DFT results

We ran CHGNet 0.3.0 (machine-learned potential) on GaIn3As4 in No. 164 ([1-100], [0001] shear strain component = +4.5%) (remark: without LO-TO splitting) and found that its highest phonon wavenumber at q = 0 (without LO–TO splitting) is 140 cm-1.
When NiGe in P4/nmm is calculated with rVV10 (remark: without LO-TO splitting), the highest phonon wavenumber at q = 0 (without LO–TO splitting) is 262 cm-1.
When SrAg3Ga in I4mm is calculated with HSE06 (remark: without LO-TO splitting), the highest phonon wavenumber at q = 0 (without LO–TO splitting) is 184 cm-1.
When MgCuAl in No. 74 (under 10 GPa pressure) is calculated with PET-OMAD-S (machine-learned potential) (remark: without LO-TO splitting), the highest phonon wavenumber at q = 0 (without LO–TO splitting) is 508 cm-1.
When B6Si in No. 166 is calculated with HSE06 (remark: without LO-TO splitting), the highest phonon wavenumber at q = 0 (without LO–TO splitting) is 1015 cm-1.
We ran rVV10 on Sn2GeSSe5 in P3m1 (+1.8% shear strain between [11-20] and [1-100]) (remark: without LO-TO splitting) and found that its highest phonon wavenumber at q = 0 (without LO–TO splitting) is 280 cm-1.
We ran PBEsol on V6Mo3MnCr2 in No. 65 (-1.2% strain applied along the [010] axis) (remark: without LO-TO splitting) and found that its highest phonon wavenumber at q = 0 (without LO–TO splitting) is 337 cm-1.
When Ge4SSe2Te in No. 65 is calculated with PET-OMat-S (machine-learned potential) (remark: without LO-TO splitting), the highest phonon wavenumber at q = 0 (without LO–TO splitting) is 178 cm-1.
We ran vdW-DF on YFI2 in No. 194 ((11-20) plane strained biaxially by +1.5%) (remark: without LO-TO splitting) and found that its highest phonon wavenumber at q = 0 (without LO–TO splitting) is 280 cm-1.
When V2Pd in No. 129 (under 2 GPa pressure) is calculated with CHGNet 0.3.0 (machine-learned potential) (remark: without LO-TO splitting), the highest phonon wavenumber at q = 0 (without LO–TO splitting) is 241 cm-1.
When CeHCl2 in P63/mmc is calculated with rVV10 (remark: without LO-TO splitting), the highest phonon wavenumber at q = 0 (without LO–TO splitting) is 1109 cm-1.
We ran PBEsol on chalcopyrite ZnGeAs2 ((001) plane strained biaxially by +1.2%) (remark: without LO-TO splitting) and found that its highest phonon wavenumber at q = 0 (without LO–TO splitting) is 264 cm-1. As measured, unstrained ZnGeAs2 (I-42d) has a highest zone-centre phonon of 276 cm⁻¹ (room-temperature micro-Raman).
When TiHf3Mo2C3 in No. 156 is calculated with MACE-MPA-0 (machine-learned potential) (remark: without LO-TO splitting), the highest phonon wavenumber at q = 0 (without LO–TO splitting) is 482 cm-1.
We ran PBEsol on MgMo2O4 in No. 227 (under 12 GPa pressure) (remark: without LO-TO splitting) and found that its highest phonon wavenumber at q = 0 (without LO–TO splitting) is 809 cm-1.
When Mg4ZnTe5 in No. 119 is calculated with PBEsol (remark: without LO-TO splitting), the highest phonon wavenumber at q = 0 (without LO–TO splitting) is 289 cm-1.
When Zr2CuZn in No. 123 is calculated with HSE06 (remark: without LO-TO splitting), the highest phonon wavenumber at q = 0 (without LO–TO splitting) is 181 cm-1.
We ran r²SCAN on In3Al2AsSb4 in No. 160 ((0001) plane strained biaxially by -1%) (remark: without LO-TO splitting) and found that its highest phonon wavenumber at q = 0 (without LO–TO splitting) is 353 cm-1.
When AlFBrI in No. 160 is calculated with HSE06+D3 (remark: without LO-TO splitting), the highest phonon wavenumber at q = 0 (without LO–TO splitting) is 383 cm-1.
We ran r²SCAN on Na2TeO4 in No. 121 (remark: without LO-TO splitting) and found that its highest phonon wavenumber at q = 0 (without LO–TO splitting) is 799 cm-1.
When TiPd in Pmma (on the lattice of TiAg) is calculated with HSE06 (remark: without LO-TO splitting), the highest phonon wavenumber at q = 0 (without LO–TO splitting) is 183 cm-1.
When MgCd4Te5 in No. 119 (-3% (001) biaxial strain, out-of-plane dimension fixed) is calculated with PBEsol (remark: without LO-TO splitting), the highest phonon wavenumber at q = 0 (without LO–TO splitting) is 291 cm-1.
When BiTe in No. 225 is calculated with r²SCAN (remark: without LO-TO splitting), the highest phonon wavenumber at q = 0 (without LO–TO splitting) is 96 cm-1. As measured, BiTe (P-3m1) has a highest zone-centre phonon of 128 cm⁻¹ (film, Raman at room temperature).
When Hf3TaC in No. 221 is calculated with SevenNet-l3i5 (machine-learned potential) (remark: without LO-TO splitting), the highest phonon wavenumber at q = 0 (without LO–TO splitting) is 428 cm-1.
We ran r²SCAN on Mg2CdZn3O6 in No. 156 ((10-10) plane strained biaxially by +0.8%) (remark: without LO-TO splitting) and found that its highest phonon wavenumber at q = 0 (without LO–TO splitting) is 627 cm-1.